CoFe, (010) film, ≈10-Å-thick layer, film plane {110} in the underlying cubic frame
functional: DFT-PBE
work function Φ: 4.78 eV

3C-SiC(110) surface, H-passivated thin film, t = 9.2 Å
functional: DFT (r2SCAN)
theoretical bandgap energy: 2.41 eV
lab value: bulk SiC (F-43m): band gap 2.3 eV